DFT results

Crystal; Space group; Case; Method; Remark; Result; experiment
Co4NiSi5; No. 83; -; AM05; -; net magnetic moment μ 0.03 μB/atom; -
Au6Mn5; Immm; at 16 GPa; PBEsol+DMFT; -; "maximum long-time d-shell magnetic moment in the paramagnetic phase 3.617 Bohr magnetons; largest equal-time local magnetic moment of any d shell 3.742 Bohr magnetons"; -
CaCuF6; C2/m; -; WC; doubtful: the run may have ended in a false, metastable or unconverged electronic or spin state; "mean density of states in a window of roughly ±0.2 eV centred on EF 0.448 states/eV per atom; maximum local spin moment 0.000 Bohr magnetons"; -
gadolinium orthoniobate; No. 15; ε_[010] = -2%, uniaxial; DFT-PBEsol; -; "maximum distance from Gd to its first-shell neighbors 2.416 Å; mean transverse normal strain 0.459 %"; -
Fe2Pd3Pt2Ni; Amm2; -3% uniaxial strain along [010]; MACE-MPA-0 (machine-learned potential); -; "energy difference ΔE with respect to the unstrained lattice 10.34 meV per atom; uniaxial tensile stress (negative in compression) -8.243 GPa"; -
carborundum; No. 156; ε_[1-100] = +2%, uniaxial; Vashishta (force field); -; "energy difference ΔE with respect to the unstrained lattice 4.114 meV per atom; uniaxial tensile stress (negative in compression) 6.390 GPa"; -
Co4FeNi; No. 191; at the lattice parameters of FeCo4Pt; PBEsol+DMFT; -; "maximum long-time d-shell magnetic moment in the paramagnetic phase 2.447 Bohr magnetons; largest equal-time local magnetic moment of any d shell 2.714 Bohr magnetons"; -
C6H8As2; No. 14; -; r2SCAN+D3(BJ); -; formation energy from the elements 0.05 eV atom⁻¹; -
Ti3VRu2Si4; Amm2; +3% uniaxial strain along [010], other dimensions held; DFT-PBEsol; -; net magnetic moment μ 0.00 μB/atom; -
HfTiSi2O8; I-4m2; on the lattice of HfSnSi2O8; DFT-PBEsol; -; "frequency of the lowest Γ-point optical mode (negative values denote imaginary frequencies) 161.9 cm⁻¹; mean electronic dielectric constant ε∞ 4.974; orientationally averaged refractive index in the long-wavelength limit 2.230; double refraction (ne − no) 0.060"; -
diantimony trioxide; No. 11; under 4 GPa pressure; r2SCAN+D3(BJ); -; "unit cell dimension a 6.609 Å; b lattice parameter 7.291 Å; c-axis lattice parameter 6.701 Å; density 6.262 g/cm^3; average nearest-neighbor distance ⟨dNN⟩ 1.980 Å; distance from antimony to the closest atom in its first coordination shell 1.964 Å"; Sb2O3 (phase not stated) at ambient pressure: density = 5.5 g/cm³
guanajuatite (bismuth triselenide); -; -0.75% (001) biaxial strain; M06-HF; -; computed VBM–CBM gap 5.99 eV; unstrained Bi2Se3 (quintuple-layer structure, R-3m): band gap = 0.3 eV (ARPES)
LiCo2IO6; R3; -0.75% biaxial strain in the (10-10) plane; BEEF-vdW; -; computed VBM–CBM gap 0.34 eV; -
PbSe2Te4Zn5; No. 156; at the lattice parameters of HgZn5Se2Te4; DFT-HSE06; -; computed VBM–CBM gap 1.34 eV; -
(benzene)tricarbonylchromium; No. 11; -; TASK; -; electron effective mass m* 3.84 m0; -
AgGaO4Zn2; No. 40; -; DFT-r2SCAN; doubtful: the gap is so narrow that the bands may be inverted; electron effective mass m* 0.12 m0; -